According to r2SCAN+rVV10, AgHgTeCl in P4/nmm has a volume of 30.4 Å³/atom.
At the r2SCAN level, Ca$_{2}$CrAs$_{2}$ in #72 shows a volume of 24.2 Å³/atom.
At the PBE level, LaMnCuGe$_{2}$ in #119 shows a volume of 18.9 Å³/atom.
According to r2SCAN, HfPtAl in #62 has a volume of 17.4 Å³/atom.
At the r2SCAN level, HfPt$_{3}$ in #194 shows a volume of 16.1 Å³/atom.
At the r2SCAN level, BaTiFeAs$_{2}$ in #131 shows a volume of 22.4 Å³/atom.
At the r2SCAN level, LiCoF$_{4}$ in #109 shows a volume of 10.5 Å³/atom. In the lab, LiCoF4 (P21/c) shows a volume of 10.61 Å³/atom (diffraction).
At the r2SCAN0 level, AlPO$_{4}$ (aluminium phosphate) in #9 shows a volume of 13.4 Å³/atom. In experiments on AlPO4 (P3121), the volume is 12.86 Å³/atom (diffraction).
According to r2SCAN+rVV10, LuOBr (lutetium oxybromide) in #59 has a volume of 22.4 Å³/atom. As measured, LuOBr (P4/nmm) has a volume of 19.73 Å³/atom (293 K, diffraction).
According to r2SCAN, CaFe$_{4}$As$_{2}$ in #65 has a volume of 16.7 Å³/atom.
At the r2SCAN+U level, Na2LiMoF6 in P21/c shows a volume of 11.8 Å³/atom.
According to HSE06, LaBiO3 in P21/m has a volume of 16.7 Å³/atom.
According to r2SCAN+rVV10, MoCrAt$_{6}$ in #146 has a volume of 37.8 Å³/atom.
At the PBE level, ScCrHfO$_{5}$ in #9 shows a volume of 11.7 Å³/atom.
At the r2SCAN+rVV10 level, ThSbSe2 in P-3m1 shows a volume of 34.2 Å³/atom.
At the r2SCAN+U level, Li$_{2}$AlCrO$_{4}$ in #166 shows a volume of 8.3 Å³/atom.
According to HSE06, Sr$_{2}$PtO in #166 has a volume of 22.4 Å³/atom.
According to r2SCAN, HfCdAs2 in P-4m2 has a volume of 27.9 Å³/atom.
According to PBE, ScNi$_{2}$Si$_{3}$ in #139 has a volume of 14.3 Å³/atom.
At the r2SCAN level, Rb$_{2}$K$_{4}$S$_{3}$ in #12 shows a volume of 35.6 Å³/atom.
At the PBE level, Ru2NdB2 in Fddd (spin-restricted) shows a volume of 14.9 Å³/atom.
At the HSE06+D3 level, TiGeBr$_{6}$ in #146 shows a volume of 28.2 Å³/atom.
At the r2SCAN level, chalcopyrite BeSiN2 in I-42d shows a volume of 8.3 Å³/atom. In the lab, BeSiN2 (Pna21) shows a volume of 8.36 Å³/atom (diffraction).
At the r2SCAN level, BaZnAs in #71 shows a volume of 27.7 Å³/atom.
According to r2SCAN, WMn$_{2}$Co$_{4}$Ge in #123 has a volume of 12.2 Å³/atom.
According to r2SCAN, AuBr in P42/ncm has a volume of 29.3 Å³/atom. As measured, AuBr (P42/ncm) has a volume of 28.02 Å³/atom (diffraction).
According to HSE06, LiMn$_{2}$FeO$_{4}$ in #31 has a volume of 12.1 Å³/atom.
At the PBE level, Zr5Si3C in P63/mcm shows a volume of 17.3 Å³/atom.
According to r2SCAN, TiCoBe$_{4}$ in #65 has a volume of 9.8 Å³/atom.
At the r2SCAN level, RbNaBe$_{2}$As$_{2}$ in #164 shows a volume of 21.4 Å³/atom.
At the r2SCAN level, CsNiO$_{3}$ in #194 shows a volume of 16.7 Å³/atom.
According to r2SCAN+U, Na$_{2}$CuFeO$_{4}$ in #11 has a volume of 10.3 Å³/atom.